Computed values

MgGaAlSe3Te (P1) was studied in MS2, where its computed VBM–CBM gap equals 2.6 eV.

Within r2SCAN meta-GGA, In4SeS (Amm2) (+0.5% biaxial strain in the (001) plane) is found to have a maximum distance from In to its first-shell neighbors of 3.187 Å and an out-of-plane strain ε⊥ for the (001) orientation of -0.354 %.

Within PET-OMat-S (machine-learned potential), YNiIn intermetallic (C2/m) is found to have a B0 of 75 GPa.

Within HSE06 hybrid DFT, CsCl-type RhIn (Pm-3m) (+1.5% biaxial strain in the (001) plane) is found to have a computed VBM–CBM gap of 0.0 eV.

the potassium rhenium bromide KReBr6 (R-3) was studied in r2SCAN meta-GGA, where its average volume per atom equals 33 Å3/atom.

MnAu7 intermetallic (I4/mmm) was studied in HSE06 hybrid DFT, where its computed VBM–CBM gap equals 0.0 eV.

Within HSE06 hybrid DFT, the rubidium palladium hydride Rb2PdH6 (Fm-3m) is found to have an average volume per atom of 18 Å3/atom.

Within DFT (PBEsol), CeSn intermetallic (I41/amd) is found to have a total magnetic moment per atom of 0.3 μB/atom.

Within optB88-vdW, SrPdAuAsSb (P4/nmm) is found to have an average volume per atom of 23 Å3/atom.

Within DFT (PBEsol), the lithium silver indium selenide LiAgIn2Se4 (I-4) is found to have a hole effective mass (harmonic mean over directions) of 0.377 m_0, a GH of 13.63 GPa, a Young's modulus (Voigt–Reuss–Hill average) of 36.83 GPa, a second-order elastic constant C11 of 51.19 GPa and a second-order elastic constant C12 of 35.12 GPa.

Within PBEsol+SOC, UFeGa intermetallic (P-62m) is found to have a computed VBM–CBM gap of 0.0 eV.

Within MS2, the palladium germanide Pd2Ge (I4/mmm) is found to have a computed VBM–CBM gap of 0.0 eV.

Within r2SCAN meta-GGA, K2NbCl2Br4 (C2/m) (1.5 GPa) is found to have an average volume per atom of 28 Å3/atom.

the uranium iron silicide U2Fe3Si (P63/mmc) was studied in DFT (PBEsol), where its average volume per atom equals 14 Å3/atom.

Within r2SCAN meta-GGA, VBSbO (P4/nmm) (fixed VBAsO cell) is found to have a 589 nm reflectivity of 46.40 %, a refractive index n (λ = 589 nm) of 3.112, an imaginary part of the refractive index at 589 nm of 2.513, a refractive index n (λ = 193 nm) of 1.202 and an imaginary part of the refractive index at 193 nm of 1.927.

the zirconium lead boride Zr2PbB (R-3m) was studied in TASK, where its average DOS within approximately ±0.2 eV of the Fermi level equals 0.269 states/eV per atom and its average band velocity magnitude at EF equals 7.019 10⁵ m/s.

Within EAM (force field), WMoPt2 (Cmmm) (remark: without LO-TO splitting) is found to have a highest Γ-point phonon frequency of 177 cm^-1.

Within DFT (PBEsol), YCuSTe (P21/c) is found to have a transverse wave speed cT in a polycrystalline solid of 2.370 km s⁻¹ and a Debye temperature derived from elastic moduli of 286.6 K.

C12H4Cl4S4 (P21/c) (2 GPa) was studied in rVV10 (remark: doubtful), where its electron band mass equals 5.50 m_0.

Within revTPSS, GeAsSe (Pnna) is found to have a computed minimum direct band gap of 1.705 eV.

Within DFT (PBEsol), pyrite-type lead(IV) oxide (uniaxial ε_[001] = +4.5%, ε⊥ = 0) is found to have a strain energy of 15.98 meV per atom and a σ_uniaxial (tensile > 0) of 8.565 GPa.

C2H8MnN2O4Te2 (P21/c) (8 GPa) was studied in HSE06 hybrid DFT (remark: doubtful), where its hole effective mass (harmonic mean over directions) equals 0.743 m_0.

Within PET-MAD-S 1.6 (machine-learned potential), the indium carbide In4C3 (R-3m) (+1.5% axial strain in the [11-20] direction) is found to have an average volume per atom of 17 Å3/atom.

Within HSE06 hybrid DFT, the calcium nickel fluoride CaNiF6 (R-3) (+2.4% (11-20) biaxial strain) is found to have a computed minimum direct band gap of 4.353 eV, a median photon energy of the optical transitions of 6.938 eV, a strain energy of 1.794 meV per atom and an average in-plane stress (tensile positive) of 1.372 GPa.

Sr2NiAuAl4 intermetallic (Amm2) was studied in r2SCAN meta-GGA, where its E_f equals -0.5 eV per atom.

Within r2SCAN meta-GGA, CdAlSbSe (R3m) is found to have a computed VBM–CBM gap of 0.9 eV.

magnesium indium telluride (Ama2) was studied in AM05 (remark: doubtful: it includes the strain energy of another functional's geometry), where its E_f equals -0.4 eV per atom.

Within PET-OMat-S (machine-learned potential), NiAg5 (Cmmm) is found to have an average volume per atom of 17 Å3/atom.

the sodium silver indium chloride NaAg2InCl6 (R3) was studied in DFT (PBEsol), where its B0 equals 35 GPa.

Within GFN1-xTB (tight binding), GaB4P5 (R3m) (-0.5% (0001) biaxial strain) is found to have a computed minimum direct band gap of 1.043 eV.

B1 calcia (-1.2% axial strain in the [110] direction) was studied in TM, where its computed VBM–CBM gap equals 3.6 eV. Experimentally, unstrained CaO (Fm-3m) has a band gap of 7.0 eV.

CrB-type manganese monoboride (+3% (001) biaxial strain) was studied in DFT (PBEsol), where its total magnetic moment per atom equals 0.9 μB/atom. Measurements on unstrained MnB (Cmcm) find a saturation moment per atom of 0.77 μB (10 K, vibrating-sample magnetometry).